Relaxed structures from a DFT study of Bi on W's site in WO3 (P21/c)

They can include metastable forms and reference structures, such as a clean host or a free molecule. Learned potentials proposed many of the starting structures, and made any amorphous part.

A periodic cell (BiO120W39, charge +2, atomic moments summing to 0.9 μB), relaxed in r2SCAN with forces of up to 0.11 eV/Å left:
160
Lattice="5.0934 -10.3897 7.7434 -10.3788 -5.1948 -7.7494 5.4774 -10.3897 -7.7316" pbc="T T T"
Bi -3.814 -14.17 -13.86
O -1.039 -16.497 -11.665
O -3.718 -14.727 -11.738
O -6.504 -11.204 -11.525
O 0.055 -18.379 -9.995
O -2.543 -18.011 -9.956
W 1.638 -14.281 -9.973
W -3.751 -14.187 -10.033
O -5.24 -13.157 -10.027
O 0.069 -13.234 -9.974
O -2.543 -12.839 -10.016
O 0.481 -15.793 -9.496
O -2.228 -15.415 -9.485
O -4.82 -10.595 -9.463
W -1.068 -21.966 -9.381
O -2.227 -20.598 -9.367
W -1.057 -16.79 -9.445
O -4.83 -15.763 -9.438
W -0.929 -11.734 -9.429
W -6.357 -11.563 -9.401
O 0.489 -10.615 -9.402
O -2.173 -10.279 -9.419
O -7.523 -10.178 -9.348
O -3.774 -13.923 -7.882
O 1.509 -19.153 -7.802
O 1.524 -13.959 -7.82
O -3.753 -8.779 -7.825
O -6.12 -7.077 -7.769
O -1.041 -22.419 -7.678
O -1.073 -17.183 -7.738
O -1.06 -12.09 -7.722
O 4.105 -12.127 -7.716
O -6.364 -12.015 -7.705
O -7.754 -5.517 -6.736
W -3.815 -14.354 -6.183
O 4.694 -10.127 -6.206
O 2.613 -20.983 -6.074
W 1.453 -19.546 -6.094
O 2.628 -15.777 -6.092
O -2.66 -15.744 -6.131
O -0.071 -15.355 -6.071
W 1.481 -14.376 -6.112
O -2.609 -10.579 -6.123
O -5.307 -10.181 -6.066
W -3.774 -9.202 -6.117
W 1.397 -9.051 -6.06
O -0.102 -20.463 -6.041
O 5.235 -15.345 -6.03
O 2.556 -10.583 -6.024
O -0.029 -10.192 -6.028
O 3 -18.363 -5.577
O -2.291 -18.323 -5.604
O -2.317 -13.175 -5.612
O -4.896 -12.781 -5.56
O 0.372 -12.788 -5.553
O 5.668 -12.707 -5.56
O -2.293 -7.968 -5.587
O -7.606 -7.88 -5.627
O 0.359 -7.536 -5.58
W -6.326 -6.598 -5.611
W -1.226 -6.501 -5.554
O 3.146 -23.584 -5.463
W -1.258 -22.036 -5.47
O 0.396 -17.936 -5.519
W 4.148 -16.959 -5.53
W -1.13 -16.932 -5.536
O 2.93 -13.193 -5.534
W -6.41 -11.76 -5.531
W -1.14 -11.803 -5.525
W 4.104 -11.785 -5.49
O 2.959 -7.928 -5.538
O -4.843 -7.604 -5.51
O 0.348 -22.847 -5.297
O -3.8 -14.697 -3.97
O -3.812 -4.246 -3.95
O 1.54 -19.89 -3.939
O 1.41 -14.633 -3.933
O 6.736 -14.593 -3.926
O -3.806 -9.443 -3.941
O 1.426 -9.392 -3.909
O 4.132 -21.687 -3.808
O 4.072 -16.552 -3.823
O -1.255 -16.511 -3.821
O -6.48 -11.356 -3.822
O -1.275 -11.443 -3.81
O 4.07 -11.36 -3.785
O -1.235 -6.154 -3.837
O -0.085 -18.483 -2.34
W -3.991 -14.291 -2.295
W 1.566 -19.545 -2.227
W 6.659 -19.384 -2.2
O 5.135 -18.392 -2.175
O -2.731 -17.975 -2.19
O 2.558 -18.037 -2.208
O 7.838 -18.005 -2.17
W 1.366 -14.196 -2.238
W 6.643 -14.181 -2.221
O -5.424 -13.227 -2.211
O -0.168 -13.208 -2.197
O 5.131 -13.182 -2.223
O 2.529 -12.815 -2.208
W -3.917 -9.012 -2.243
W 1.393 -9.012 -2.199
O -0.146 -7.996 -2.189
O -2.728 -7.635 -2.174
O 2.537 -7.611 -2.173
W 1.366 -3.787 -2.218
O -0.132 -2.755 -2.227
O -2.742 -2.417 -2.241
O -2.782 -12.995 -1.938
W -1.035 -17.077 -1.73
W 4.047 -16.784 -1.672
O 0.248 -15.804 -1.719
O 5.562 -15.779 -1.705
O 2.85 -15.421 -1.692
W 4.048 -11.6 -1.663
O -5.018 -10.592 -1.716
O 0.247 -10.593 -1.707
O -2.451 -10.288 -1.69
O 2.856 -10.221 -1.666
W -1.198 -6.451 -1.674
O 0.277 -5.381 -1.731
O -2.392 -5.027 -1.699
O 8.149 -20.607 -1.639
W -1.237 -11.629 -1.64
O -5.015 -15.744 -1.548
O -2.486 -15.534 -1.306
O 1.335 -13.918 -0.07
O 6.552 -13.883 -0.077
O 1.335 -8.738 -0.055
O 1.289 -3.54 -0.06
O 6.603 -19.118 -0.034
O 3.992 -17.183 0.037
O -2.147 -14.998 -0.002
O 4 -12.024 0.04
O -1.248 -6.805 0.04
O -1.24 -11.996 0.078
O 7.696 -15.687 1.601
W 1.261 -14.263 1.643
W 6.519 -14.283 1.631
O 5.034 -10.148 1.63
W 1.276 -3.954 1.647
O 2.454 -15.72 1.667
O -0.193 -15.367 1.653
O 5.038 -15.327 1.699
O 2.445 -10.545 1.683
O -0.24 -10.123 1.675
W 1.279 -9.141 1.653
O 2.47 -5.315 1.672
O 2.834 -13.147 2.194
O 0.262 -12.718 2.177
O 5.502 -12.706 2.204
W -1.337 -11.721 2.216
W 3.951 -11.717 2.219
O 2.794 -7.938 2.186
O 0.208 -7.55 2.191
O 6.553 -14.577 3.821
O 1.247 -9.407 3.83
O 3.92 -11.285 3.923
W 3.803 -11.631 6.097

A periodic cell (BiO48W15, charge +3), relaxed in HSE06 with forces of up to 0.26 eV/Å left:
64
Lattice="0 -10.3897 0 10.5708 0 0.0118 5.0934 -5.1948 7.7434" pbc="T T T"
O 3 -9.694 0.003
O 9.467 -6.847 0.042
O 4.243 -1.73 0.006
O 9.098 -1.539 0.022
O 3.83 -6.701 0.069
O 2.463 -10.5 1.027
O 10.103 -10.058 1.529
O 7.737 -5.294 1.556
W 6.549 -3.959 1.647
O 5.014 -10.203 1.723
W 6.448 -9.072 1.655
O 5.062 -4.975 1.704
W 1.153 -3.86 1.653
O 7.669 -10.476 1.804
O 2.424 -5.263 1.819
O 10.28 -4.934 1.792
O 5.377 -7.546 2.048
O 2.692 -2.623 2.006
O 10.672 -2.291 2.044
O 8.009 -7.866 2.102
W 4.007 -11.795 2.173
W 9.106 -11.69 2.212
Bi 11.711 -9.135 2.153
O 2.793 -7.996 2.187
W 3.843 -6.46 2.192
O 7.989 -2.726 2.173
W 9.132 -6.49 2.281
O 5.434 -2.453 2.348
O 10.717 -7.383 2.407
O 3.722 -11.338 3.825
O 6.445 -9.22 3.811
O 6.619 -4.371 3.791
O 11.737 -3.998 3.815
O 9.155 -11.404 3.924
O 3.917 -6.172 3.905
O 11.847 -9.785 4.043
O 8.919 -6.1 3.968
O 4.975 -13.198 5.45
W 6.421 -3.894 5.428
W 6.407 -8.949 5.522
O 10.304 -8.018 5.465
O 12.932 -7.711 5.536
W 11.676 -3.748 5.53
O 10.198 -13.101 5.637
O 4.936 -7.894 5.629
O 7.592 -12.985 5.706
O 12.93 -12.823 5.666
W 11.903 -9.136 5.74
O 7.637 -7.606 5.659
O 5.252 -10.546 5.904
O 7.813 -10.281 5.933
O 10.505 -5.329 5.917
O 13.107 -5.081 5.937
W 9.295 -6.651 6.037
W 14.472 -11.705 6.099
W 9.072 -11.563 6.112
W 14.363 -6.356 6.089
O 10.516 -10.514 6.183
O 5.269 -5.262 6.151
O 13.207 -10.292 6.259
O 7.772 -5.096 6.518
O 11.642 -14.036 7.682
O 6.328 -8.877 7.672
O 11.626 -8.674 7.69

A periodic cell (BiO48W15, charge +2, net moment 1 μB), relaxed in HSE06 with forces of up to 0.29 eV/Å left:
64
Lattice="0 -10.3897 0 10.5708 0 0.0118 5.0934 -5.1948 7.7434" pbc="T T T"
O 3.105 -9.795 0.039
O 9.432 -6.804 0.041
O 9.118 -1.638 0.019
O 3.908 -6.67 0.102
O 2.642 -10.636 1.046
O 7.675 -5.331 1.532
W 6.534 -3.935 1.515
O 9.727 -10.111 1.713
W 6.443 -8.957 1.693
Bi 11.605 -8.955 1.678
O 5.013 -4.892 1.666
W 1.164 -3.878 1.677
O 7.633 -10.541 1.82
O 5.11 -10.187 1.752
O 2.37 -5.267 1.82
O 10.221 -4.864 1.82
O 2.715 -2.658 2.042
O 5.437 -7.476 2.091
O 7.952 -2.775 2.107
O 10.725 -2.259 2.106
W 4.003 -11.795 2.16
O 8.034 -7.882 2.153
W 9.133 -11.773 2.28
O 2.847 -7.86 2.318
W 3.848 -6.415 2.257
O 5.457 -2.43 2.277
W 9.093 -6.419 2.352
O 10.637 -7.286 2.54
O 3.769 -11.357 3.826
O 11.821 -9.603 3.764
O 6.478 -9.23 3.831
O 6.591 -4.337 3.836
O 11.736 -4.03 3.842
O 9.066 -11.566 4.006
O 3.982 -6.054 3.96
O 8.824 -6.013 4.031
O 10.292 -8.021 5.373
O 12.951 -7.718 5.443
O 4.971 -13.197 5.496
W 11.873 -9.137 5.462
W 6.424 -8.973 5.543
W 6.407 -3.911 5.475
O 4.96 -7.898 5.614
W 11.698 -3.776 5.558
O 10.209 -13.153 5.702
O 12.945 -12.856 5.655
O 7.656 -7.643 5.691
O 7.587 -13.017 5.833
O 5.265 -10.544 5.921
O 10.544 -5.364 5.946
O 10.534 -10.532 6.026
O 7.821 -10.303 5.978
W 9.308 -6.66 6.042
O 13.111 -5.105 6.005
W 14.454 -11.68 6.087
W 9.088 -11.588 6.129
O 13.179 -10.311 6.07
W 14.367 -6.395 6.107
O 5.277 -5.274 6.245
O 7.827 -5.155 6.524
O 11.638 -8.723 7.569
O 11.68 -13.985 7.714
O 6.313 -8.864 7.697
O 9.402 -7.005 7.731

A periodic cell (BiO48W15, charge +1), relaxed in HSE06 with forces of up to 0.46 eV/Å left:
64
Lattice="0 -10.3897 0 10.5708 0 0.0118 5.0934 -5.1948 7.7434" pbc="T T T"
O 3.13 -9.788 0.016
O 9.44 -6.832 0.033
O 9.184 -1.562 0.037
O 4.011 -6.648 0.091
O 2.567 -10.605 1
Bi 1.076 -8.804 1.495
O 7.665 -5.331 1.522
W 6.566 -3.894 1.517
W 6.498 -9.146 1.688
O 5.016 -4.862 1.738
W 1.19 -3.959 1.68
O 7.576 -10.552 1.784
O 4.959 -10.141 1.806
O 2.404 -5.27 1.801
O 10.227 -4.945 1.832
O 10.046 -10.181 1.866
O 7.913 -2.726 2.034
O 2.643 -2.628 2.025
O 8.007 -7.906 2.112
W 3.947 -11.763 2.173
O 5.481 -7.5 2.167
O 10.632 -2.397 2.186
W 9.194 -11.703 2.264
O 2.854 -7.803 2.298
W 4.008 -6.46 2.281
W 9.057 -6.449 2.347
O 5.391 -2.397 2.264
O 10.578 -7.351 2.594
O 11.932 -9.504 3.743
O 6.643 -4.274 3.826
O 3.704 -11.382 3.858
O 6.486 -9.271 3.853
O 11.771 -4.07 3.862
O 8.985 -11.552 3.996
O 4.016 -6.059 3.999
O 8.777 -6.038 4.029
W 11.875 -9.104 5.427
O 10.275 -8.032 5.363
O 4.944 -13.192 5.458
O 12.953 -7.677 5.494
W 6.4 -3.871 5.462
O 10.175 -13.172 5.648
W 6.407 -8.991 5.564
O 4.951 -7.91 5.624
W 11.673 -3.787 5.571
O 12.905 -12.85 5.7
O 7.637 -7.652 5.699
O 7.557 -12.973 5.895
O 5.274 -10.573 5.913
O 10.573 -10.55 5.931
O 10.544 -5.393 5.919
O 7.849 -10.283 6.02
W 9.279 -6.666 6.027
O 13.129 -5.085 6.025
W 14.42 -11.668 6.081
W 9.106 -11.574 6.113
O 13.193 -10.286 6.091
W 14.378 -6.37 6.099
O 5.306 -5.253 6.226
O 7.844 -5.132 6.478
O 11.594 -8.738 7.563
O 11.6 -14.056 7.707
O 6.282 -8.891 7.697
O 9.363 -6.986 7.722

A periodic cell (BiO48W15, net moment 1 μB), relaxed in HSE06 with forces of up to 0.18 eV/Å left:
64
Lattice="0 -10.3897 0 10.5708 0 0.0118 5.0934 -5.1948 7.7434" pbc="T T T"
O 3.877 -6.765 0.018
O 9.28 -6.767 0.046
O 2.41 -10.715 1.515
O 10.094 -10.16 1.559
O 4.973 -10.18 1.746
W 6.484 -9.206 1.652
O 2.377 -5.396 1.742
O 7.665 -5.313 1.673
O 5.002 -4.959 1.666
O 10.263 -4.971 1.746
W 1.223 -4.015 1.652
W 6.513 -3.891 1.653
O 7.626 -10.572 1.759
Bi 11.789 -9.149 1.872
O 8.001 -7.948 2.099
O 5.454 -7.544 2.087
O 2.747 -2.836 2.135
O 5.394 -2.384 2.141
O 10.708 -2.38 2.094
W 3.825 -11.772 2.186
W 9.229 -11.742 2.18
O 2.851 -7.973 2.211
W 3.967 -6.526 2.189
W 9.108 -6.543 2.208
O 7.999 -2.739 2.151
O 10.677 -7.476 2.273
O 6.442 -9.304 3.812
O 6.45 -4.233 3.793
O 11.728 -4.125 3.823
O 3.772 -11.415 3.893
O 9.216 -11.39 3.888
O 11.739 -9.577 3.917
O 3.942 -6.163 3.899
O 9.005 -6.184 3.912
O 7.625 -12.847 5.46
W 6.398 -8.984 5.523
O 12.89 -7.652 5.504
W 6.531 -3.871 5.494
W 11.687 -3.786 5.532
O 4.935 -13.196 5.614
O 10.187 -13.16 5.606
O 12.879 -12.83 5.619
W 11.803 -9.052 5.616
O 4.902 -7.959 5.594
O 10.225 -7.991 5.559
O 7.588 -7.638 5.615
O 7.859 -10.261 5.95
O 5.271 -10.56 5.966
W 9.156 -6.497 6.045
O 10.547 -5.364 5.964
O 7.865 -5.064 6.042
O 13.146 -5.065 5.965
W 14.445 -11.691 6.073
W 9.085 -11.581 6.063
O 10.548 -10.55 6.108
O 13.177 -10.266 6.062
W 14.388 -6.369 6.065
O 5.278 -5.325 6.109
O 6.412 -13.661 7.592
O 11.635 -14.071 7.676
O 6.369 -8.875 7.68
O 11.665 -8.74 7.675
O 9.125 -6.819 7.747
O 14.237 -6.797 7.744

A periodic cell (BiO48W15, charge -1), relaxed in HSE06 with forces of up to 0.26 eV/Å left:
64
Lattice="0 -10.3897 0 10.5708 0 0.0118 5.0934 -5.1948 7.7434" pbc="T T T"
O 3.943 -6.777 0.038
O 9.297 -6.785 0.047
O 4.044 -1.643 0.024
O 9.204 -1.632 0.03
O 2.43 -10.743 1.544
O 10.128 -10.179 1.604
O 5.012 -10.184 1.734
W 6.528 -9.218 1.672
Bi 1.259 -9.119 1.698
O 7.717 -5.318 1.721
O 5.049 -4.975 1.716
O 10.318 -4.98 1.741
W 1.275 -4.022 1.671
W 6.544 -3.897 1.711
O 7.663 -10.588 1.778
O 2.428 -5.412 1.752
O 8.049 -7.964 2.136
O 5.503 -7.56 2.12
O 10.764 -2.399 2.127
W 3.849 -11.769 2.198
W 9.285 -11.753 2.206
O 2.893 -7.985 2.239
W 4.004 -6.554 2.219
W 9.149 -6.551 2.225
O 2.794 -2.859 2.188
O 8.049 -2.74 2.192
O 5.428 -2.382 2.176
O 10.721 -7.475 2.26
O 6.482 -9.345 3.83
O 11.768 -4.171 3.844
O 3.79 -11.355 3.891
O 9.277 -11.389 3.912
O 11.779 -9.505 3.876
O 3.968 -6.184 3.925
O 9.076 -6.186 3.928
O 6.494 -4.199 3.887
O 4.911 -13.139 5.497
O 7.67 -12.805 5.472
W 6.461 -9.01 5.541
O 12.927 -7.662 5.542
W 6.455 -14.129 5.606
O 10.236 -13.182 5.63
O 12.907 -12.84 5.613
W 11.743 -9 5.565
O 4.96 -7.978 5.615
O 10.246 -7.986 5.552
O 7.638 -7.656 5.603
W 11.743 -3.82 5.553
O 5.312 -10.563 6.003
O 7.918 -10.266 5.982
O 10.606 -5.381 6.005
O 13.194 -5.08 5.996
W 9.139 -11.61 6.079
W 14.413 -11.609 6.087
O 10.601 -10.558 6.102
O 13.196 -10.261 6.079
W 9.118 -6.402 6.081
W 14.435 -6.405 6.088
O 5.303 -5.35 6.1
O 7.923 -5.069 6.066
O 6.443 -13.793 7.535
O 11.699 -14.065 7.7
O 6.439 -8.866 7.702
O 11.692 -8.766 7.729

A periodic cell (BiO48W15, charge -2, net moment 1 μB), relaxed in HSE06 with forces of up to 0.13 eV/Å left:
64
Lattice="0 -10.3897 0 10.5708 0 0.0118 5.0934 -5.1948 7.7434" pbc="T T T"
O 3.914 -6.825 0.019
O 9.39 -6.734 0.044
O 9.195 -1.702 0.014
O 4.157 -1.596 0.017
O 2.481 -10.8 1.466
O 10.02 -10.208 1.53
Bi 1.241 -9.099 1.646
W 6.554 -9.203 1.691
O 2.421 -5.427 1.747
O 7.712 -5.303 1.688
O 5.043 -4.935 1.697
W 1.304 -4.009 1.689
W 6.542 -3.865 1.737
O 7.621 -10.616 1.802
O 5.012 -10.135 1.82
O 10.315 -4.916 1.814
O 8.09 -7.969 2.078
O 5.56 -7.51 2.115
O 2.846 -2.881 2.149
O 10.813 -2.365 2.144
W 3.854 -11.74 2.198
W 9.307 -11.749 2.217
W 4.031 -6.545 2.225
W 9.147 -6.508 2.239
O 8.078 -2.741 2.188
O 5.458 -2.349 2.208
O 2.979 -7.978 2.265
O 10.722 -7.364 2.335
O 6.575 -9.275 3.841
O 9.292 -11.364 3.927
O 3.72 -11.34 3.898
O 3.98 -6.164 3.933
O 8.981 -6.162 3.943
O 6.533 -4.187 3.868
O 11.869 -4.122 3.859
O 11.8 -9.572 3.964
O 4.898 -13.132 5.418
O 7.676 -12.808 5.471
O 10.256 -7.954 5.51
O 10.312 -13.142 5.624
W 11.595 -9.145 5.634
W 6.519 -9.03 5.566
O 5.011 -7.959 5.617
O 12.913 -7.652 5.563
W 6.267 -3.902 5.628
W 11.799 -3.838 5.579
O 12.939 -12.797 5.699
O 7.659 -7.616 5.692
O 5.363 -10.565 5.918
O 10.647 -5.36 5.921
W 9.002 -11.765 6.036
O 7.977 -10.214 5.993
O 13.26 -5.035 6.029
W 14.404 -11.57 6.082
O 10.603 -10.569 6.14
O 13.264 -10.187 6.141
W 14.289 -6.577 6.054
W 9.118 -6.37 6.075
O 5.302 -5.382 6.055
O 7.965 -5.02 6.101
O 6.457 -13.712 7.423
O 11.68 -14.098 7.705
O 6.419 -8.888 7.709
O 11.693 -8.711 7.749

A periodic cell (BiO48W15, charge -3), relaxed in HSE06 with forces of up to 0.17 eV/Å left:
64
Lattice="0 -10.3897 0 10.5708 0 0.0118 5.0934 -5.1948 7.7434" pbc="T T T"
O 9.438 -6.769 0.045
O 6.615 -3.47 0.008
O 4.19 -1.602 0.01
O 2.508 -10.841 1.441
O 9.954 -10.28 1.435
Bi 1.22 -9.086 1.641
O 7.705 -5.297 1.645
O 5.038 -4.914 1.642
W 6.555 -9.2 1.701
O 2.411 -5.444 1.746
W 1.306 -4.009 1.695
O 7.584 -10.631 1.834
O 5.002 -10.112 1.845
O 10.299 -4.885 1.819
W 6.54 -3.863 1.755
O 8.116 -7.989 2.069
O 5.605 -7.471 2.103
W 9.316 -11.754 2.219
W 3.847 -11.738 2.209
W 4.047 -6.542 2.227
O 2.859 -2.908 2.161
O 8.084 -2.739 2.186
O 10.835 -2.368 2.157
O 5.464 -2.335 2.218
O 3.065 -7.987 2.297
W 9.138 -6.496 2.266
O 10.711 -7.257 2.461
O 6.583 -9.257 3.845
O 6.545 -4.19 3.824
O 3.688 -11.328 3.911
O 9.329 -11.323 3.929
O 4.003 -6.126 3.931
O 11.886 -4.128 3.868
O 11.832 -9.62 4.05
O 8.88 -6.132 3.958
O 4.874 -13.142 5.363
O 7.695 -12.807 5.395
O 10.236 -7.955 5.484
O 12.907 -7.642 5.535
O 10.323 -13.141 5.615
W 6.509 -9.032 5.572
O 5.005 -7.97 5.595
W 6.249 -3.892 5.616
W 11.797 -3.844 5.588
O 12.937 -12.799 5.72
W 11.579 -9.138 5.687
O 7.648 -7.621 5.722
O 5.367 -10.576 5.906
O 10.644 -5.365 5.896
W 8.995 -11.765 6.017
O 7.97 -10.219 5.991
W 14.284 -6.581 6.044
O 13.26 -5.037 6.049
W 14.4 -11.574 6.09
W 9.111 -6.372 6.074
O 5.299 -5.39 6.051
O 7.963 -5.025 6.114
O 10.587 -10.567 6.201
O 13.273 -10.195 6.205
O 6.482 -13.683 7.328
O 11.671 -14.116 7.704
O 8.978 -12.052 7.74
O 6.414 -8.896 7.708
O 14.284 -6.962 7.731

A periodic cell (BiO48W15, net moment 1 μB), relaxed in HSE06 with forces of up to 0.13 eV/Å left:
64
Lattice="0 -10.3897 0 10.5708 0 0.0118 5.0934 -5.1948 7.7434" pbc="T T T"
O 3.937 -6.794 0.034
O 4.046 -1.635 0.015
O 9.208 -1.63 0.015
O 9.305 -6.785 0.067
O 2.458 -10.712 1.538
O 10.139 -10.179 1.57
O 5.025 -10.196 1.743
W 6.533 -9.219 1.663
O 2.432 -5.405 1.749
O 7.71 -5.308 1.679
O 5.049 -4.975 1.672
O 10.316 -4.987 1.748
W 1.27 -4.027 1.662
W 6.54 -3.897 1.66
O 7.682 -10.581 1.766
Bi 1.248 -9.155 1.89
O 8.034 -7.949 2.138
O 5.493 -7.564 2.108
O 10.758 -2.398 2.119
W 3.86 -11.776 2.203
W 9.273 -11.763 2.198
O 2.883 -7.98 2.24
W 4.008 -6.546 2.206
W 9.139 -6.543 2.231
O 2.79 -2.842 2.167
O 8.042 -2.746 2.16
O 5.437 -2.392 2.153
O 10.703 -7.485 2.321
O 6.488 -9.344 3.826
O 6.482 -4.233 3.804
O 11.778 -4.163 3.839
O 3.812 -11.4 3.906
O 9.259 -11.407 3.905
O 11.78 -9.589 3.945
O 3.991 -6.172 3.914
O 9.023 -6.149 3.93
O 7.67 -12.872 5.489
W 6.465 -9.023 5.536
O 10.252 -7.96 5.534
O 12.936 -7.665 5.524
W 6.464 -3.802 5.492
W 11.755 -3.823 5.547
O 4.961 -13.183 5.578
O 10.256 -13.166 5.619
O 12.936 -12.854 5.618
W 11.735 -8.972 5.62
O 4.966 -7.972 5.606
O 7.643 -7.661 5.609
O 5.307 -10.57 5.991
O 7.904 -10.296 5.965
O 10.577 -5.366 5.989
O 13.195 -5.097 5.982
W 9.149 -11.618 6.079
W 14.402 -11.602 6.107
O 10.585 -10.545 6.125
O 13.202 -10.262 6.11
W 9.097 -6.391 6.08
W 14.453 -6.406 6.079
O 5.326 -5.331 6.12
O 7.879 -5.048 6.121
O 6.428 -13.636 7.624
O 11.698 -14.073 7.691
O 6.429 -8.878 7.694
O 11.689 -8.733 7.681

A periodic cell (BiO48W15, charge +3), relaxed in DD-RSH-CAM with forces of up to 0.38 eV/Å left:
64
Lattice="0 -10.3897 0 10.5708 0 0.0118 5.0934 -5.1948 7.7434" pbc="T T T"
O 2.997 -9.706 0.007
O 9.483 -6.795 0.032
O 9.099 -1.458 0.015
O 3.826 -6.624 0.051
O 2.48 -10.473 1.033
O 10.167 -10.115 1.556
O 7.776 -5.25 1.595
W 6.444 -9.094 1.657
O 5.106 -5.015 1.748
W 6.553 -3.961 1.655
W 1.153 -3.882 1.659
O 5.032 -10.233 1.757
O 10.326 -4.982 1.841
O 7.697 -10.431 1.866
O 2.462 -5.233 1.868
O 5.338 -7.587 1.997
O 2.659 -2.593 1.957
O 10.625 -2.345 2.007
Bi 11.723 -9.124 2.142
O 2.744 -7.959 2.106
O 7.971 -7.83 2.054
O 7.945 -2.678 2.129
W 3.994 -11.809 2.159
W 9.11 -11.691 2.202
W 3.846 -6.469 2.186
W 9.118 -6.503 2.285
O 5.389 -2.491 2.319
O 10.664 -7.444 2.391
O 3.702 -11.386 3.804
O 6.432 -9.142 3.828
O 6.637 -4.321 3.806
O 11.731 -3.937 3.831
O 9.186 -11.447 3.904
O 3.914 -6.255 3.894
O 11.853 -9.71 4.033
O 8.896 -6.156 3.965
W 6.445 -3.883 5.44
O 5.048 -13.148 5.495
W 6.409 -8.943 5.533
O 10.356 -7.957 5.489
W 11.682 -3.746 5.538
O 12.978 -7.76 5.596
O 7.654 -13.023 5.725
O 10.262 -13.045 5.686
O 12.986 -12.886 5.705
W 11.904 -9.139 5.749
O 4.98 -7.856 5.69
O 7.676 -7.651 5.714
O 5.189 -10.497 5.862
O 7.761 -10.332 5.872
O 10.445 -5.28 5.88
O 13.071 -5.131 5.878
W 9.297 -6.64 6.04
W 14.474 -11.703 6.098
W 9.064 -11.55 6.101
O 10.458 -10.453 6.126
W 14.363 -6.346 6.085
O 5.236 -5.227 6.098
O 13.146 -10.353 6.232
O 7.727 -5.118 6.557
O 11.649 -14.109 7.692
O 6.328 -8.954 7.688
O 11.611 -8.729 7.699
O 9.353 -6.88 7.741

A periodic cell (BiO48W15, charge +2, net moment 1 μB), relaxed in DD-RSH-CAM with forces of up to 0.42 eV/Å left:
64
Lattice="0 -10.3897 0 10.5708 0 0.0118 5.0934 -5.1948 7.7434" pbc="T T T"
O 3.114 -9.819 0.023
O 9.435 -6.753 0.015
O 9.142 -1.553 0.03
O 3.9 -6.579 0.088
O 2.67 -10.625 1.031
W 6.547 -3.929 1.514
O 7.708 -5.301 1.57
Bi 11.6 -8.969 1.668
W 6.395 -8.937 1.687
O 5.062 -4.916 1.714
W 1.147 -3.895 1.68
O 5.121 -10.204 1.784
O 9.798 -10.149 1.847
O 7.598 -10.548 1.875
O 2.4 -5.228 1.876
O 10.253 -4.916 1.865
O 5.398 -7.484 2.034
O 7.908 -2.717 2.049
O 2.683 -2.641 1.991
W 3.986 -11.814 2.136
O 8.001 -7.888 2.098
O 10.697 -2.317 2.084
O 5.415 -2.462 2.242
W 9.159 -11.77 2.288
O 2.835 -7.817 2.27
W 3.829 -6.388 2.26
W 9.069 -6.448 2.345
O 10.587 -7.336 2.507
O 3.748 -11.407 3.796
O 11.852 -9.537 3.762
O 6.46 -9.143 3.837
O 6.625 -4.285 3.86
O 11.725 -3.979 3.859
O 9.068 -11.66 4.008
O 3.986 -6.104 3.964
O 8.8 -6.085 4.02
O 10.347 -7.969 5.388
O 5.044 -13.147 5.526
W 11.886 -9.137 5.463
W 6.426 -8.967 5.548
O 13 -7.763 5.504
W 6.437 -3.896 5.493
W 11.703 -3.774 5.569
O 13.002 -12.919 5.685
O 5.007 -7.854 5.672
O 7.697 -7.695 5.743
O 10.275 -13.094 5.754
O 7.646 -13.051 5.868
O 5.204 -10.494 5.865
O 7.768 -10.351 5.912
O 10.489 -5.318 5.905
O 10.476 -10.475 5.966
O 13.122 -10.374 6.031
W 9.316 -6.656 6.038
O 13.078 -5.149 5.968
W 14.457 -11.681 6.072
W 9.081 -11.572 6.121
W 14.372 -6.38 6.114
O 5.25 -5.231 6.204
O 7.794 -5.192 6.547
O 11.629 -8.78 7.569
O 11.673 -14.043 7.722
O 6.3 -8.942 7.71
O 9.428 -6.965 7.717

A periodic cell (BiO48W15, charge +1), relaxed in DD-RSH-CAM with forces of up to 0.54 eV/Å left:
64
Lattice="0 -10.3897 0 10.5708 0 0.0118 5.0934 -5.1948 7.7434" pbc="T T T"
O 3.118 -9.813 0.013
O 9.444 -6.775 0.012
O 9.182 -1.489 0.034
O 4.008 -6.575 0.069
O 2.587 -10.59 1.001
Bi 1.06 -8.821 1.515
W 6.562 -3.886 1.518
O 7.706 -5.275 1.56
W 6.489 -9.153 1.69
W 1.194 -3.97 1.683
O 4.987 -10.18 1.817
O 5.06 -4.898 1.774
O 7.608 -10.507 1.856
O 10.076 -10.222 1.937
O 2.44 -5.226 1.853
O 10.275 -4.991 1.878
O 7.859 -2.671 1.987
O 2.602 -2.593 1.977
O 7.963 -7.857 2.073
O 5.435 -7.54 2.118
O 10.583 -2.44 2.132
W 3.933 -11.778 2.152
O 2.815 -7.761 2.229
O 5.341 -2.441 2.239
W 9.187 -11.72 2.268
W 4.006 -6.465 2.269
W 9.04 -6.449 2.358
O 10.519 -7.403 2.575
O 11.945 -9.448 3.744
O 3.692 -11.424 3.828
O 6.471 -9.2 3.867
O 6.662 -4.225 3.853
O 11.76 -4.005 3.874
O 8.992 -11.639 3.991
O 4.017 -6.136 3.984
O 8.753 -6.075 4.034
W 11.885 -9.107 5.428
O 10.331 -7.974 5.381
O 5.015 -13.143 5.502
O 12.999 -7.728 5.546
W 6.427 -3.862 5.486
W 6.412 -8.985 5.571
W 11.688 -3.788 5.578
O 10.247 -13.116 5.707
O 12.965 -12.909 5.73
O 5 -7.872 5.684
O 7.68 -7.694 5.748
O 7.622 -13.014 5.912
O 5.212 -10.518 5.868
O 10.509 -10.49 5.877
O 10.495 -5.342 5.889
O 7.795 -10.335 5.96
O 13.134 -10.345 6.049
W 9.291 -6.658 6.029
O 13.102 -5.132 5.966
W 14.424 -11.667 6.073
W 9.102 -11.564 6.103
W 14.385 -6.368 6.096
O 5.278 -5.227 6.173
O 7.817 -5.149 6.516
O 11.574 -8.792 7.569
O 11.626 -14.123 7.717
O 6.285 -8.968 7.708
O 9.389 -6.956 7.709
